As measured, CsFeS2 (Immm) has a volume of 28.79 Å³/atom (diffraction). With PBE, we obtain for CsFeS2 in Immm a volume per atom of 30.0 Å^3/atom.
With PBE, we obtain for alpha-sodium hydroxide (-1.5% uniaxial deformation along [010]) (remark: without LO-TO splitting) a highest Γ-point phonon frequency of 3715 cm⁻¹.
When CaS (Fm-3m) is measured, the band gap is 4.43 eV. Calculations on B1 calcium sulfide with HSE06@PBE yield a calculated bandgap of 3.59 eV.
With PBE, we obtain for TaWSi2C4 in No. 156 (biaxial ε_∥ = -2.4%, (0001) plane) a density of states N(E) averaged over approximately E_F ± 0.2 eV of 0.437 states/eV per atom, an energy difference ΔE with respect to the unstrained lattice of 18.36 meV/atom and a ⟨σ_∥⟩ (tension positive) of -10.30 GPa.